First-principles data

We ran DFT (r2SCAN) on CaWMnP₂ (I4̄m2, No. 119) (remark: doubtful: it relaxed to a cell whose proportions differ from the given one's by over 8%) and found that its energy of formation is -0.7 eV per atom.
We ran mBEEF on Ca₄Zr₃O₁₀ (I4/mmm, No. 139) and found that its calculated band gap is 3.8 eV.
When NaCl-type ZnSe is calculated with r2SCAN+D3(BJ), the volume is 18 Å³ per atom. Experiment gives ZnSe (F-43m) a volume of 22.76 Å³/atom (diffraction).
We ran hybrid DFT (HSE06) on SrTlO6Cl (P312) (remark: doubtful: two programs disagree under PBEsol) and found that its calculated smallest direct gap is 2.742 eV.
We ran DFT (r2SCAN) on TiRhAgSn (F-43m) and found that its volume is 17 Å³ per atom.
When TiCoCuIr (F4̄3m, No. 216) is calculated with DFT-PBEsol, the lowest optical phonon at the zone centre (negative if imaginary) is 20.78 cm⁻¹.
We ran AM05 on KAg₃ZrSe₂S₂ (Cmm2, No. 35) (biaxially strained by +3% in the (001) plane) and found that its mean electron mass is 0.32 electron masses.
We ran r2SCAN+rVV10 on WTe₂ (P6̄m2, No. 187) (remark: doubtful: two programs disagree under rev-vdW-DF2) and found that its hole mass (harmonic mean over directions) is 1.427 m_e.
When L12 Cu₃Au (Pm3̄m, No. 221) is calculated with DFT (r2SCAN), the bulk modulus is 161 GPa. As measured, it has a bulk modulus of 152 GPa.
When Cs₂UI₆ (Fm3̄m, No. 225) is calculated with MS-B86bl, the net moment is 0.2 μB per atom.
When InGaF₆ (R3̄, No. 148) is calculated with hybrid DFT (HSE06), the mean electron mass is 0.49 electron masses.
When MgSn₃C₄N₈ (R3̄m, No. 166) is calculated with PET-MAD-S 1.6 (machine-learned potential), the shear modulus (Hill average) is 23.25 GPa, the Young's modulus (Hill average) is 62.30 GPa, the elastic constant C11 is 85.64 GPa, the elastic constant C12 is 33.21 GPa, the elastic constant C13 is 55.25 GPa and the elastic constant C33 is 175.9 GPa.